DFT results

## W2OsB2 (Cmmm), no spin
r2SCAN results
G-modulus: 146 GPa
Young's modulus (Y): 385 GPa

## Co2MnGe (Fm-3m)
PBE results
net spin moment: 1.25 Bohr magnetons per atom
experimental value: saturation moment per atom = 1.27 μB (magnetisation measurement)

## black orthorhombic cesium lead triiodide
r2SCAN results
formation energy per atom: -1.19 eV/atom
experimental value: formation enthalpy = -538.9 kJ/mol (solution calorimetry in DMSO)

## LiMnTiI6 (P312)
r²SCAN+U+rVV10 results
formation energy per atom: -0.97 eV/atom

## YSiB2 (Pbam)
r2SCAN results
net spin moment: 0.00 Bohr magnetons per atom

## Hg3Te2Br2 (I213, #199)
PBE results
formation energy per atom: -0.35 eV/atom

## Cs2Pd2TeSe4 (Fmmm)
r2SCAN results
net spin moment: 0.00 Bohr magnetons per atom

## KTiSe2 (R-3m, #166)
PBEsol results
remark: the magnetic order is undecided
max. atomic moment: 0.68 Bohr magnetons
saturation magnetic polarisation J_s: 0.11 T
Fermi-level spin polarization magnitude: 37 %
E(lowest non-FM order) − E(FM): 1 meV per magnetic atom

## Cr5TeI8 (C2/m, #12)
r2SCAN results
formation energy per atom: -0.55 eV/atom

## CoNi2B2 (C2/m, #12)
r2SCAN results
B_0: 276 GPa

## Rb2MnF5 (P4/mmm, #123)
r2SCAN results
V/N: 18.9 Å3/atom

## LiLuIn2 (Fm-3m, #225)
r2SCAN results
V/N: 22.6 Å3/atom